Simulation summary

ZrMn6AlSn5 (#187), In-on-Sn substitution (site 3 of 4), site fraction 1/15
functional: DFT (r2SCAN)
DOS within ~0.4 eV of E_F: 0.521 states/eV per atom
near-E_F spin polarization: -21.60 %
maximum site-projected spin moment: 2.674 Bohr magnetons

RuPt2CuAl2 (#115), neutral Cu self-interstitial, 24-atom host supercell
functional: DFT-PBEsol
DOS within ~0.4 eV of E_F: 0.660 states/eV per atom

Ba2TiMnSe6, (10-10) film, about 12 Å thick
functional: DFT (LDA)
remark: not the ground state
net magnetization: 0.3 μB per atom

VPd2NiGe2 (#115)
functional: DFT-PBEsol
DOS within ~0.2 eV of E_F: 0.850 states/eV per atom
near-E_F spin polarization: -21.27 %
maximum site-projected spin moment: 1.405 Bohr magnetons

InAl3P4 (#8), (010)-oriented surface, 5.9 Å thick film
functional: GW (G₀W₀@PBEsol)
calculated direct gap E_g,dir: 2.559 eV

CuIn3 (#11), (110)-oriented surface, 7.1 Å thick film
functional: optPBE-vdW
vacuum work function: 4.1 eV

RuO2 (P42/mnm), (100) surface, 8.9 Å film
functional: DFT-PBEsol
specific surface energy: 1.7 J/m²

CrP (P-6m2), S substituting for P, 5.56% S
functional: vdW-DF-cx
DOS within ~0.4 eV of E_F: 0.583 states/eV per atom

Cu2SnBr6 (#148), freestanding sheet, layer number N = 1
functional: HSE06+D3
calculated direct gap E_g,dir: 1.788 eV

VWMoRu (#216), (110)-oriented surface, 10.8 Å thick film
functional: DFT (r2SCAN)
DOS within ~0.2 eV of E_F: 0.815 states/eV per atom

Mg14YSc (P4/mmm), neutral Y-on-Sc antisite, 64-atom cell
functional: DFT (r2SCAN)
mean radial displacement of the defect's first coordination shell (positive outward): 0.039 Å
maximum change in position of a host atom: 0.068 Å

Y4As3Te (#47), neutral Y-site vacancy (site 2 of 3), 32-atom simulation cell, with respect to the elemental phases
functional: hybrid DFT (HSE06)
remark: doubtful: it includes the strain energy of another functional's geometry
formation energy: 3.7 eV

In3GaAs3Sb (#1), Fe-on-Ga substitution, site fraction 1/4
functional: DFT (r2SCAN)
total spin magnetic moment of the cell: 4.961 Bohr magnetons
maximum site-projected spin moment: 3.582 Bohr magnetons

W4C3 (#166), (11-20)-oriented surface, 4.5 Å thick film
functional: DFT (r2SCAN)
specific surface energy: 2.6 J/m²

Rb2RuI6 (#225), (111)-oriented surface, 12.7 Å thick film
functional: HISS
VBM depth below vacuum: 6.4 eV

BaYAgSSe2 (#63)
functional: MACE-MPA-0 (machine-learned potential)
ΔE_f: -1.6 eV/atom

hexagonal GeSb4Te7 (#164), Sc-on-Sb substitution (site 1 of 2), site fraction 1/12
functional: sX-LDA
calculated max. energy gap near E_F: 0.590 eV
calculated electronic gap between occupied and empty levels: 0.590 eV
observed: GeSb4Te7 (amorphous): optical gap = 0.5 eV (film, optical transmission)

Mn2Fe5Co (#160), (11-20)-oriented surface, 6.0 Å thick film
functional: DFT-PBEsol
remark: doubtful
vacuum work function: 4.2 eV

La2ScZn3Ga4 (C222), Au substituting for Zn (4-fold site), 1 in 9
functional: HISS
DOS within ~0.4 eV of E_F: 0.290 states/eV per atom

Ta2WPt (#40)
functional: hybrid DFT (HSE06)
calculated E_gap: 0.0 eV

1T-SnSe2 (#164), Zn-on-Sn substitution, site fraction 1/9
functional: hybrid DFT (HSE06)
calculated max. energy gap near E_F: 0.973 eV
calculated electronic gap between occupied and empty levels: 0.000 eV
observed: SnSe2 (P-3m1): band gap = 1.0 eV (n-type)

AgAlTe2 (I-42d), Sc substituting for Ag, 1 in 10
functional: RS-DDH
remark: doubtful: a hybrid seldom loses a moment, so this one has probably kept a false state from its start
calculated max. energy gap near E_F: 1.150 eV
total spin magnetic moment of the cell: 0.000 Bohr magnetons
maximum site-projected spin moment: 0.673 Bohr magnetons
observed: undoped AgAlTe2 (I-42d): band gap = 2.35 eV

Sn2Ge3Si7 (#6), neutral Ge-on-Si antisite (site 4 of 7), 24-atom host supercell
functional: hybrid DFT (HSE06)
calculated max. energy gap near E_F: 0.833 eV
calculated electronic gap between occupied and empty levels: 0.833 eV

BaSr2Mn2Si4O14 (#5), neutral Si-site vacancy (site 2 of 2), 46-atom host supercell
functional: PBEsol+DMFT
largest screened d-shell local moment in the paramagnetic phase: 3.913 Bohr magnetons
maximum equal-time d-shell moment: 4.001 Bohr magnetons